DFT results

Bi2S2Se (space group R-3m) ([1-100] axis strained uniaxially by -0.8%) was studied in rev-vdW-DF2, where its lowest Γ-point phonon frequency excluding acoustic modes (imaginary reported as negative) equals 45.58 cm^-1. B2 cobalt monoaluminide (space group Pm-3m) (+2.4% [110]/[001] shear strain) was studied in DFT-LDA, where its DOS within ~0.2 eV of EF equals 0.505 states/eV per atom, its Fermi-surface average of vF equals 3.083 10⁵ m/s, its E_strained − E_unstrained equals 3.207 meV per atom and its shear stress τ equals 3.925 GPa. Within r²SCAN, zincblende beryllium monosulfide (space group F-43m) (under biaxial strain of -2% in the (110) plane) is found to have a crystallographic density Dx of 2.431 g cm⁻³, a mean nearest-neighbour distance of 2.077 Å, a min. S–1NN distance of 2.077 Å, a longest S–X distance (X = first-shell neighbor) of 2.101 Å and a strain component in the direction normal to (110) of 1.002 %. In experiments on unstrained BeS (cubic, F-43m), the density is 2.36 g/cm³ (298 K). Within GGA-PBEsol, Mg3CdO4 (space group Pmmm) is found to have a bulk modulus B of 155 GPa. La3Bi6SbAs2 (space group C2/m) ((010) biaxial strain, ε∥ = +1%, ε⊥ = 0) was studied in GGA-PBEsol, where its lowest Γ-point phonon frequency excluding acoustic modes (imaginary reported as negative) equals 24.67 cm^-1. Within r2SCAN+rVV10, Ga2Se2Te (space group R-3m) (under biaxial strain of -0.5% in the (0001) plane) is found to have a cell volume per atom of 23 Å³ per atom. Experimentally, unstrained Ga2Se2Te (I41md) has a volume of 28.26 Å³/atom (diffraction). Within PBEsol+SOC, YHfZr2 (space group P4/mmm) is found to have a formation energy of 0.1 eV per atom. Within r²SCAN, Pb3SnTe4 (space group C2/m) is found to have a crystallographic density Dx of 7.581 g cm⁻³, a mean nearest-neighbour distance of 3.222 Å, an a-axis length of 15.23 Å, a cell parameter along the b axis of 4.591 Å, a unit cell dimension c of 7.956 Å and an interaxial angle β in the conventional cell of 100.1 deg. MgCuPdAu (space group Pmmm) was studied in HSE, where its lowest Γ-point phonon frequency excluding acoustic modes (imaginary reported as negative) equals 111.2 cm^-1. Within GGA-PBEsol, D022 NbPd3 (+3.6% [110]/[001] shear strain) is found to have a lowest Γ-point phonon frequency excluding acoustic modes (imaginary reported as negative) of 146.7 cm^-1. Pb2CrO4 (space group I4/mmm) (on the lattice of Ba2CrO4) was studied in GGA-PBEsol, where its mean nearest-neighbour distance equals 2.147 Å and its ⟨d⟩ from the Pb site to its 9 NNs equals 2.732 Å. Within OFR2, CuSi2 (space group Fm-3m) is found to have a cell volume per atom of 15 Å³ per atom. CaAg2GeS4 (space group I222) ([100] axis strained uniaxially by -0.75%) was studied in MS0, where its E_strained − E_unstrained equals 0.244 meV per atom and its stress along the uniaxial loading direction (positive for tension) equals -0.523 GPa. MoIr (space group P-6m2) was studied in PET-MAD-S 1.6 (machine-learned potential) (remark: without LO-TO splitting), where its highest phonon wavenumber at q = 0 (without LO–TO splitting) equals 201 cm^-1. Mg2CdZnO4 (space group P-4m2) was studied in MACE-MPA-0 (machine-learned potential), where its GH equals 35.42 GPa, its aggregate Young's modulus Y (VRH) equals 95.49 GPa, its single-crystal elastic constant C11 equals 169.8 GPa, its single-crystal elastic constant C12 equals 52.33 GPa, its single-crystal elastic constant C13 equals 92.34 GPa and its single-crystal elastic constant C33 equals 128.2 GPa. Within r²SCAN, CuAuSn (space group I4/mmm) is found to have a DOS within ~0.2 eV of EF of 0.277 states/eV per atom. Ca2AuP (space group Fm-3m) was studied in r²SCAN, where its mh* (harmonic average over directions) equals 0.109 m_0. Within r2SCAN+D3(BJ)-ATM, TaMo3 (space group Immm) is found to have a DOS within ~0.2 eV of EF of 0.437 states/eV per atom and a Fermi-surface average of vF of 7.666 10⁵ m/s. Within r²SCAN, D022 niobium trialuminide (space group I4/mmm) (under biaxial strain of -0.8% in the (110) plane) is found to have a lowest Γ-point phonon frequency excluding acoustic modes (imaginary reported as negative) of 179.3 cm^-1. Within PET-OMat-S+D3(BJ) (machine-learned potential), In3Ga2Al2Sb7 (space group R3m) is found to have a bulk modulus B of 44 GPa. Within GGA-PBEsol, KRbRuO2Cl4 (space group I-4m2) is found to have a cell volume per atom of 24 Å³ per atom. Pt3TeSSe4 (space group P3m1) was studied in HSEsol, where its computed bandgap equals 0.0 eV. Within HSE12s+SOC, Ba2CoAgC (space group P4/mmm) (at 3 GPa) is found to have a computed bandgap of 0.0 eV. Within GAM, Hf2Ti2CN3 (space group Cmmm) is found to have a DOS within ~0.2 eV of EF of 0.360 states/eV per atom.